PBEsol predicts that Zr₂Co₃Ni [R3̄m] has a mean atomic volume of 13.2 Å³/atom. PBEsol gives V₂FeNi₃ [P4/mmm] a mean atomic volume of 11.2 Å³/atom. rev-vdW-DF2 gives beta-PbO [Pbcm] (+0.8% uniaxial strain along [001]) a mean atomic volume of 19.7 Å³/atom. Experiment gives unstrained PbO (Pbcm) a volume of 19.22 Å³/atom (diffraction). PBEsol predicts that uranium boron carbide (UBC) [Cmcm] (biaxially strained by +2.4% in the (001) plane) has a mean atomic volume of 11.8 Å³/atom. PBEsol predicts that U₂Ni₂In [P4/mbm] has a mean atomic volume of 18.2 Å³/atom. PET-OMat-S (machine-learned potential) predicts that TiRu6Si5 [Cmmm] has a mean atomic volume of 12.9 Å³/atom. r2SCAN predicts that Nb₆PdGa [P3] has a mean atomic volume of 17.2 Å³/atom. rVV10 predicts that C₇H₅P [Pc] has a mean atomic volume of 11.8 Å³/atom. SevenNet-0 (machine-learned potential) gives FeRu3Al12 [Amm2] a mean atomic volume of 16.6 Å³/atom. PET-MAD-S 1.6 (machine-learned potential) gives D022 NbPd3 [I4/mmm] a mean atomic volume of 15.3 Å³/atom. When it is measured, the volume is 15.01 Å³/atom (diffraction). SevenNet-l3i5 (machine-learned potential) predicts that ordered GeS₀.₅Te₀.₅ [Pmc2₁] (remark: doubtful: it relaxed to a cell whose proportions differ from the given one's by over 8%) has a mean atomic volume of 27.5 Å³/atom. PET-MAD-S 1.6+D3(BJ) (machine-learned potential) gives C₄H₃BrN₂ [P2₁/c] a mean atomic volume of 12.1 Å³/atom. When it is measured, the volume is 12.61 Å³/atom (193 K, diffraction). PET-OMat-S (machine-learned potential) predicts that Cr₂FePt₉ [P4/mmm] has a mean atomic volume of 14.9 Å³/atom. r²SCAN+rVV10 predicts that Pt₂MoS₄Se₂ [P6̄m2] has a mean atomic volume of 20.2 Å³/atom. r2SCAN predicts that LaNi₂Ge [Cmcm] (biaxially strained by +1.6% in the (001) plane) has a mean atomic volume of 18.2 Å³/atom. PBEsol predicts that Pb3SeSI2 [Cm] has a mean atomic volume of 34.5 Å³/atom. PBEsol predicts that In7GaP5Sb3 [R3m] has a mean atomic volume of 27.9 Å³/atom. PBEsol predicts that FeGaO3 [P63/mmc] has a mean atomic volume of 10.5 Å³/atom. BEEF-vdW gives NbRuFeIn [F4̄3m] (biaxially strained by -1.5% in the (001) plane) a mean atomic volume of 15.3 Å³/atom. LDA gives beta-HgS [F-43m] a mean atomic volume of 24.7 Å³/atom. Experimentally, it has a volume of 25.05 Å³/atom (diffraction). GFN1-xTB (tight binding) predicts that Pd₇Cd [Fm3̄m] (biaxially strained by -1.2% in the (110) plane) has a mean atomic volume of 15.8 Å³/atom. HSE06 gives Sr₂IrRhZn₄ [Amm2] a mean atomic volume of 21.8 Å³/atom. LDA gives selenium(VI) oxide (SeO₃) [Cmcm] (at p = 2 GPa) (remark: doubtful: it relaxed to a cell whose proportions differ from the given one's by over 8%) a mean atomic volume of 14.4 Å³/atom. In the lab, SeO3 (P-421c) at ambient pressure shows a volume of 15.32 Å³/atom (diffraction). PET-OMAD-S (machine-learned potential) gives Ba2HfNbO6 [Fm-3m] (+1% biaxial strain in the (111) plane) a mean atomic volume of 14.1 Å³/atom. r2SCAN gives MnFePt₂Ni₄ [Pmm2] a mean atomic volume of 12.4 Å³/atom. LDA gives PSiF₇ [P1̄] a mean atomic volume of 12.2 Å³/atom. HSE06 predicts that BeMg₂SeTe₂ [Imm2] (biaxially strained by +1.2% in the (010) plane) has a mean atomic volume of 27.5 Å³/atom. HSE06 gives PuTl₃ [Pm3̄m] (biaxially strained by +4.5% in the (111) plane) a mean atomic volume of 28.9 Å³/atom. r2SCAN predicts that LaIr₂Zn₂ [I4/mmm] has a mean atomic volume of 18.5 Å³/atom. PBEsol gives Pb3In4O9 [R32] a mean atomic volume of 14.7 Å³/atom. r2SCAN gives TaSiGe [P3₁12] a mean atomic volume of 15.2 Å³/atom. r2SCAN gives AlAgF₆ [R3̄] (-1% [0001] uniaxial strain) a mean atomic volume of 11.7 Å³/atom.